First-principles data

| formula | symmetry | case | theory | remark | result | experimental value |
|---|---|---|---|---|---|---|
| delta-WN | - | (11-20)-oriented surface, 8.5 Å thick film | DFT-LDA | doubtful: it includes the strain energy of another functional's geometry | surface energy 2.41 J/m² | - |
| ordered Sn0.5Ge0.5S2 | #10 | ultrathin sheet, thickness of 2 layers | PET-OMat-S+D3(BJ) (machine-learned potential) | - | cleavage energy 0.32 J/m² | - |
| Sr2SnBiP2 | P4mm | - | GGA-PBE | - | bulk modulus 41 GPa | - |
| Ag2TaSbO6 | #148 | - | AM05 | - | formation energy -1.40 eV per atom | - |
| SiGe3N4O2 | #1 | - | DFT-LDA | doubtful: it includes the strain energy of another functional's geometry | energy of mixing from Si2N2O and Ge2N2O in the Cmc21 structure 1.562 meV/atom | - |
| Au5CuSn6 | C2/m | neutral Sn vacancy (next to 4 Au and 2 Cu), 36-atom cell, from the pure elements | r2SCAN meta-GGA | doubtful: it includes the strain energy of another functional's geometry | formation energy 1.01 eV | - |
| SiGe | P63/mmc | (0001) surface, 19.3 Å film, hydrogen-capped | optB88-vdW | - | ionization energy 4.74 eV | - |
| ordered AlP0.75As0.25 | #160 | (11-20)-oriented surface, 3.9 Å thick film | HSE06 hybrid DFT | - | ionization energy 6.42 eV | - |
| Zn2GaAl3O8 | R-3m | In substituting for Zn, 1 in 4 | PBE+D3(BJ) | doubtful: it includes the strain energy of another functional's geometry | substitution energy 2.31 eV | - |
| Al4TeSeO2 | - | ultrathin sheet | MACE-MPA-0+D3(BJ) (machine-learned potential) | doubtful: it relaxed to a cell whose proportions differ from the given one's by over 8% | formation energy -1.27 eV per atom | - |
| η2-AlCu | #12 | Ag_Cu (site 3 of 3), sublattice concentration 1/15 | MACE-MPA-0 (machine-learned potential) | - | substitution energy 0.66 eV | - |
| YTaO4 | #14 | (010)-oriented surface, 9.9 Å thick film | GGA-PBE | - | electron affinity 3.51 eV | - |
| perovskite-type RbNbO3 | Amm2 | neutral Rb vacancy, 30-atom cell, from the pure elements | MACE-MPA-0 (machine-learned potential) | - | formation energy 3.33 eV | - |
| Sb2Te3 | #62 | - | HSEsol | - | computed smallest direct gap 0.744 eV | - |
| hexagonal Ta5Si3 | - | V_Ta^× (8-fold site), 32 atoms/cell | GGA-PBEsol | - | density of states within about 0.4 eV of the Fermi level 0.665 states/eV per atom | - |
| ordered W0.5Mo0.5Se2 | #187 | Mo_W^×, supercell size: 24 atoms, reference: pure elements | TPSS | doubtful: it includes the strain energy of another functional's geometry | formation energy -0.41 eV | - |
| Sb2SeTe2 | #160 | ultrathin sheet, thickness of 2 layers | PBE+D3(BJ) | - | computed smallest direct gap 0.390 eV | bulk Sb2SeTe2 (alloy, R-3m): band gap 0.38 eV (4.2 K, infrared transmission) |
| LiNbO3 | #15 | (001)-oriented surface, 9.8 Å thick film | GGA-PBEsol | - | ionization energy 6.28 eV | - |
| Li3OCl | Pm-3m | F substituting for O, 1 in 8 | r2SCAN+rVV10 | doubtful: the moment doesn't fit the electron count, so bands are partly filled on this k-mesh | net spin moment of the cell 0.629 μB; largest spin moment on one atom 0.004 μB | - |
| InGaAl2P4 | #8 | (010)-oriented surface, 5.9 Å thick film | LAK | doubtful: it includes the strain energy of another functional's geometry | surface energy 0.98 J/m² | - |
| InGaPAs | Pmn21 | - | SevenNet-l3i5+D3(BJ) (machine-learned potential) | - | formation energy -0.27 eV per atom | - |
| W2MoTe2S2Se2 | - | sheet | WC | - | computed band gap 1.38 eV | - |
| CoIr3Ga12 | #38 | - | GGA-PBEsol | - | formation energy -0.35 eV per atom | - |
| AlN | - | V_Al^×, 36 atoms/cell | GGA-PBEsol | - | mean outward shift of the defect site's first shell of neighbours 0.189 Å; largest shift of a host atom 0.212 Å | - |